DFT results

Crystal & Symmetry & System & Method & Mean atomic volume [A^3/atom] & lab value \\
\hline
La3ZnIn2 & P4/mmm, No. 123 & - & optB88-vdW & 29.2 & - \\
Zr4CN & Cmmm, No. 65 & -2% biaxial strain parallel to (010) & HSEsol & 15.7 & - \\
V2Al & Cmcm, No. 63 & at 6 gigapascals & r2SCAN+D3(BJ)-ATM & 13.2 & - \\
Cd5Ag & P-6m2, No. 187 & - & PBEsol & 19.7 & - \\
Zr2PdP3 & P-4m2, No. 115 & - & PBEsol & 16.8 & - \\
CdI2-type SiS2 & P-3m1, No. 164 & uniaxially strained by +1% along [11-20] & optB88-vdW & 18.6 & unstrained SiS2 (I-42d): volume = 21.34 Å³/atom (diffraction) \\
Pt2Sn & I4/mmm & - & LAK & 20.2 & - \\
Sn4SSe3 & R-3m & -3.6% uniaxial strain along [1-100] & OFR2 & 25.4 & - \\
KBiSe2 & R3m, No. 160 & at 3 gigapascals & r²SCAN & 28.7 & KBiSe2 (R-3m) at ambient pressure: volume = 30.22 Å³/atom (298 K, diffraction) \\
WAg2Ni & Pmmm, No. 47 & - & PET-OMat-S (machine-learned potential) & 15.4 & - \\
TiAl3 & Pm-3m & at 12 GPa & HISS & 14.1 & - \\
Pt2Pd3 & I4/mmm, No. 139 & +1% biaxial strain parallel to (110) & HSE06 & 15.0 & - \\
AgAl3 & Pmmn, No. 59 & - & PBEsol & 16.2 & - \\
CsS & Immm & - & PBEsol+D3 & 40.3 & volume = 43.97 Å³/atom (diffraction) \\
orthorhombic perovskite LaGaO3 & - & +1.5% biaxial strain parallel to (001) & r2SCAN+D4 & 11.9 & unstrained LaGaO3 (Pnma): volume = 11.78 Å³/atom (diffraction) \\
Sc2SnTe4 & Cmmm & - & r²SCAN & 30.0 & - \\
Sc3Zn2Ga & P-3m1, No. 164 & -0.8% biaxial strain parallel to (0001) & HSEsol+SOC & 17.9 & - \\
MgTi5 & P-6m2 & at 10 GPa & r2SCAN+D3(BJ)-ATM & 16.3 & - \\
PbF2 & Fm-3m & - & PET-MAD-S 1.6 (machine-learned potential) & 17.4 & volume = 18.02 Å³/atom (diffraction) \\
MgCd2Hg2Se5 & I-4m2, No. 119 & - & LDA & 27.3 & - \\
Ti2Al & P63/mmc & - & r²SCAN & 16.5 & - \\
Hf3Nb3Au2 & R32, No. 155 & - & r2SCAN+rVV10 & 18.7 & - \\
InGaBP3 & P3m1, No. 156 & -0.5% biaxial strain parallel to (0001) & r²SCAN & 18.9 & - \\
Ag2ZnSiO4 & I-42m, No. 121 & - & N12 & 12.7 & Ag2ZnSiO4 (Pc): volume = 12.98 Å³/atom (diffraction) \\